| Compound | Space group | System | Theory | Result | experiment |
|---|---|---|---|---|---|
| PtBaGe2 | R-3m, no. 166 | - | DFT-LDA | DOS near EF (about ±0.2 eV) 0.372 states/eV per atom; mean Fermi velocity ⟨vF⟩ 5.984 10⁵ m/s | - |
| SiO2 | P1, no. 1 | uniaxially strained by +1% along [100] | non-SCC DFTB (tight binding) | average volume per atom 16 Å³/atom | unstrained SiO2 (P1): volume 14.74 Å³/atom (diffraction) |
| C10H6Se2 | P-1 | on the lattice of C10H6S2 | rVV10 | hole effective mass mh* harmonically averaged over directions 1.765 m_e | - |
| SnClI | Pnma | - | r2SCAN+rVV10 | G_Hill 10.78 GPa; Hill-averaged Young's modulus 26.47 GPa; ν_VRH 0.228 | - |
| Au2CaSiSe4 | I222, no. 23 | - | MS0 | electron effective mass 0.29 m_e | - |
| Ru6Co | R-3m, no. 166 | - | PBEsol+DMFT | maximum long-time d-shell magnetic moment in the paramagnetic phase 0.593 Bohr magnetons; largest instantaneous d-shell magnetic moment 1.632 Bohr magnetons; quasi-particle mass in units of the bare band mass 1.401 | - |
| Cr2MnFeO6 | C2/c | - | DFT (r2SCAN) | maximum local spin moment 4.040 Bohr magnetons | - |
| TaPt2Pd | Pmmn | +0.8% biaxial strain in the (001) plane | DFT (PBEsol) | DOS near EF (about ±0.2 eV) 0.444 states/eV per atom; ΔE vs. the undeformed cell 2.796 meV atom⁻¹; half-trace of the in-plane stress tensor (compression negative) 3.650 GPa | - |
| Pt2Zr3Si4 | C2/m, no. 12 | (010) in-plane biaxial strain of +1.5%, no out-of-plane cell relaxation | DFT (r2SCAN) | DOS near EF (about ±0.2 eV) 0.283 states/eV per atom; ΔE vs. the undeformed cell 8.534 meV atom⁻¹; half-trace of the in-plane stress tensor (compression negative) 5.244 GPa | - |
| Sn3TiSSe7 | Pm, no. 6 | (001)-plane biaxial strain: -1.6% | rev-vdW-DF2 | reflectance at 589 nm 36.67 %; index of refraction at 589 nm 3.483; k at 589 nm 1.378; index of refraction at 193 nm 1.165; k at 193 nm 2.379 | - |
| ordered Sn0.75Ge0.25Te | P2/c, no. 13 | - | mBJ | calculated Eg 0.4 eV | - |
| C6H10Cl4N4Pt | P-1 | - | HSE06+D3 | a 7.063 Å; b-axis lattice constant 7.210 Å; length of lattice vector c 7.284 Å; density 2.469 g/cc; average nearest-neighbor distance ⟨dNN⟩ 1.275 Å; d_min(Cl–first shell) 2.081 Å | a = 7.022 Å (293 K, powder X-ray diffraction, on the paper's own axes) |